SCAN+rVV10 run on MnRuNiAl (F-43m), +2.25% uniaxial strain along [001] finished: calculated VBM–CBM gap = 0.00 eV
SCAN0 run on Lu2BiSbO6 (R3, No. 146), +0.5% biaxial strain in the (0001) plane finished: calculated VBM–CBM gap = 4.98 eV
GGA-PBEsol run on BaScSi (P4/nmm) finished: calculated VBM–CBM gap = 0.00 eV
HSE12s+SOC run on RuAl (ruthenium aluminide) (I41/amd, No. 141) finished: calculated VBM–CBM gap = 0.00 eV; vs experiment: RuAl (Pm-3m): band gap 0 eV (metallic, no gap)
r²SCAN+rVV10 run on intermetallic TiNi2 (Cmcm, No. 63), +2% uniaxial strain along [010], other dimensions held finished: calculated VBM–CBM gap = 0.00 eV
HSE06 hybrid DFT run on TaNbCN (P-3m1) finished: calculated VBM–CBM gap = 0.00 eV
GW (G0W0@HSE06) run on Zn4As2IBr (I-4, No. 82), +0.8% biaxial strain in the (100) plane finished: calculated VBM–CBM gap = 2.57 eV
HSE06 hybrid DFT run on indium gallium arsenide (InGa4As5) (R3m, No. 160) finished: calculated VBM–CBM gap = 0.83 eV; vs experiment: Ga0.8In0.2As (alloy, F-43m): band gap 1.13 eV (film, 300 K, direct, epitaxial single crystal on (100) GaAs, n = 1e17 to 1e18 cm-3, electroreflectance)
r2SCAN meta-GGA run on YBi3O4Se2 (Amm2, No. 38), -0.5% biaxial strain in the (001) plane finished: calculated VBM–CBM gap = 1.85 eV
HSE06 hybrid DFT run on TiNb2Al9 (Fmmm), at 10 GPa finished: calculated VBM–CBM gap = 0.00 eV
HSE06 hybrid DFT run on Hg2Cd2Se3Te (P-4m2, No. 115) finished: calculated VBM–CBM gap = 0.42 eV
GW (G0W0@HSE06) run on TlInCd2F4Cl2 (I4mm, No. 107), at 1 GPa finished: calculated VBM–CBM gap = 3.96 eV